Computed values

According to r2SCAN+rVV10, Mg$_3$Se$_2$Te (P6$_3$/mmc, no. 194) has a volume per atom of 22.1 A^3/atom.

According to r²SCAN, O$_2$Zr (Pbcn, no. 60) has a bulk modulus of 142 GPa. In the lab, O2Zr (P21/c) shows a bulk modulus of 187 GPa (single crystal, average of single-crystal elastic constants from Brillouin scattering).

According to PBEsol, C$_2$SY$_3$ (P6$_3$/mmc, no. 194) has a modulus of elasticity in shear of 71 GPa and a Young's modulus of 179 GPa.

According to HSE06, orthorhombic antiperovskite Ca$_3$OSi (Pnma, no. 62) has a calculated min. direct gap of 0.61 eV. Experimentally, Ca3OSi (Pnma) has a band gap of 0.87 eV (powder, diffuse reflectance).

At the r²SCAN level, Pb$_2$Pd$_3$S$_2$ (R$\bar{3}$m, no. 166) shows a net magnetic moment μ of 0.00 μ_B/atom.

At the r²SCAN level, the Ga$_2$GeP$_4$Zn(211) surface (I$\bar{4}$2m, no. 121) shows a surface energy of 0.98 J m⁻².

At the r²SCAN level, CsMn4O8 (Cm) shows a maximum local moment m$_{max}$ of 3.18 μ_B, a saturation magnetic polarisation J$_s$ of 0.08 T and a magnetic energy difference ΔE = E$_{other}$ − E$_{FM}$ (lowest-energy other order) of -9 meV per magnetic atom.

According to r²SCAN, B$_6$CaGe$_2$ (R3m, no. 160) has a formation energy of -0.15 eV per atom.

According to r2SCAN+rVV10, AlSe$_3$Tl (Cc, no. 9) has a volume per atom of 27.6 A^3/atom.

According to HSE06, O$_{11}$TeZr$_4$ (P$\bar{1}$, no. 2) has a calculated min. direct gap of 4.11 eV and a volumetric mass density of 4.65 g/cm³.

According to strained cells' stresses (r2SCAN), rhombohedral AgBiSe$_2$ has a P-wave modulus (AMSET input) of 88 GPa.

According to r²SCAN, the N$_2$W(100) surface (Fd$\bar{3}$m, no. 227) has an ionization energy of 6.18 eV.